Simulation summary

Mn2LaSi2 [I4/mmm] was studied in r2SCAN, where its density of states within about 0.2 eV of the Fermi energy equals 0.634 states/eV per atom, its spin polarisation in the vicinity of the Fermi level equals -43.61 % and its maximum spin magnetic moment on a single atom equals 2.512 μ_B. In experiments on it, the ordered moment is 2.4 μB (for Mn, roughly, the total moment in a canted structure, at 2 K, by neutron diffraction).